{"compound": "Mg-Nb-Sc compound Mg₂Nb₂Sc", "space_group": "I4/mmm", "method": "DFT (PBEsol)", "remark": "without LO-TO splitting", "highest Γ-point phonon frequency [cm-1]": 249}
{"compound": "PbH₃Br", "space_group": "Cmc2₁", "method": "MACE-MPA-0+D3(BJ) (machine-learned potential)", "remark": "doubtful: it relaxed to a cell whose proportions differ from the given one's by over 8%; without LO-TO splitting", "highest Γ-point phonon frequency [cm-1]": 1823}
{"compound": "Sc-Fe-Al-Ga compound Sc₂FeAl₄Ga₂", "space_group": "I4/mmm", "method": "SevenNet-l3i5 (machine-learned potential)", "remark": "without LO-TO splitting", "highest Γ-point phonon frequency [cm-1]": 362}
{"compound": "Fe-Al compound Fe₂Al₃", "space_group": "P3̄m1", "method": "MACE-MPA-0 (machine-learned potential)", "remark": "not the ground state; without LO-TO splitting", "highest Γ-point phonon frequency [cm-1]": 342}
{"compound": "Sr-Co-Cd-Ga compound SrCoCdGa₂", "space_group": "P4/mmm", "method": "MACE-MPA-0 (machine-learned potential)", "remark": "without LO-TO splitting", "highest Γ-point phonon frequency [cm-1]": 292}
{"compound": "As₂SeOBr₂", "space_group": "Pm", "method": "rVV10", "remark": "without LO-TO splitting", "highest Γ-point phonon frequency [cm-1]": 545}
{"compound": "Ru-Co-Ag-Cu compound RuCo₂AgCu₄", "space_group": "R3̄m", "method": "SevenNet-0 (machine-learned potential)", "remark": "without LO-TO splitting", "highest Γ-point phonon frequency [cm-1]": 201}
{"compound": "tantalum palladium silicide TaPd₅Si", "space_group": "P4/mmm", "method": "HSE06 hybrid DFT", "remark": "without LO-TO splitting", "highest Γ-point phonon frequency [cm-1]": 352}
{"compound": "lithium silver gallium selenide LiAgGa₂Se₄", "space_group": "I4̄", "method": "DFT (PBEsol)", "remark": "without LO-TO splitting", "highest Γ-point phonon frequency [cm-1]": 338}
{"compound": "smithsonite (ZnCO₃)", "space_group": "R3̄c", "method": "DFT (PBEsol)", "remark": "without LO-TO splitting", "highest Γ-point phonon frequency [cm-1]": 1404, "experimental value": "highest zone-centre phonon 1408 cm⁻¹ (powder, Raman)"}
{"compound": "ordered Sn₀.₅Ge₁.₅Pb₅", "space_group": "R3m", "method": "PET-MAD-S 1.6 (machine-learned potential)", "remark": "without LO-TO splitting", "highest Γ-point phonon frequency [cm-1]": 190}
{"compound": "gallium tantalum oxide GaTaO₄", "space_group": "P1", "method": "PET-MAD-S 1.6+D3(BJ) (machine-learned potential)", "remark": "without LO-TO splitting", "highest Γ-point phonon frequency [cm-1]": 984}
{"compound": "Ga₅N₂Sb₃", "space_group": "R3m", "method": "PET-OMat-S (machine-learned potential)", "remark": "without LO-TO splitting", "highest Γ-point phonon frequency [cm-1]": 574}
{"compound": "Sc-Mn-Ni compound Sc₂MnNi₂", "space_group": "Immm", "method": "MACE-MPA-0 (machine-learned potential)", "remark": "not the ground state; without LO-TO splitting", "highest Γ-point phonon frequency [cm-1]": 230}
{"compound": "Co₄Ru₄Si₃Ge", "space_group": "Pm", "method": "PET-OMat-S (machine-learned potential)", "remark": "without LO-TO splitting", "highest Γ-point phonon frequency [cm-1]": 385}
{"compound": "Ag-Pd compound Ag₆Pd", "space_group": "R3̄", "method": "DFT-LDA", "remark": "without LO-TO splitting", "highest Γ-point phonon frequency [cm-1]": 193}
{"compound": "CCl3F3Si", "space_group": "C2/m", "system": "at 6 GPa", "method": "HSE06+D3", "remark": "without LO-TO splitting", "highest Γ-point phonon frequency [cm-1]": 1254}
{"compound": "Pt-Au-Al compound Pt₂AuAl", "space_group": "P4/mmm", "method": "MACE-MPA-0 (machine-learned potential)", "remark": "without LO-TO splitting", "highest Γ-point phonon frequency [cm-1]": 298}
{"compound": "SrGa4Ge3", "space_group": "P4/mmm", "method": "DFT (PBEsol)", "remark": "without LO-TO splitting", "highest Γ-point phonon frequency [cm-1]": 179}
{"compound": "RbIBr₂", "space_group": "R3̄m", "method": "DFT (PBEsol)", "remark": "without LO-TO splitting", "highest Γ-point phonon frequency [cm-1]": 163}
{"compound": "Fe-Sn compound Fe₂Sn", "space_group": "P3̄m1", "method": "HSE06 hybrid DFT", "remark": "without LO-TO splitting", "highest Γ-point phonon frequency [cm-1]": 227}
{"compound": "V-Zn compound VZn", "space_group": "P4/nmm", "method": "MACE-MPA-0 (machine-learned potential)", "remark": "without LO-TO splitting", "highest Γ-point phonon frequency [cm-1]": 182}
{"compound": "Gd-Cu-Zn-Ag compound Gd₆Cu₂ZnAg₃", "space_group": "I4mm", "method": "SevenNet-l3i5 (machine-learned potential)", "remark": "without LO-TO splitting", "highest Γ-point phonon frequency [cm-1]": 123}
{"compound": "Fe2MnNiGe8", "space_group": "Immm", "method": "SevenNet-l3i5 (machine-learned potential)", "remark": "without LO-TO splitting", "highest Γ-point phonon frequency [cm-1]": 322}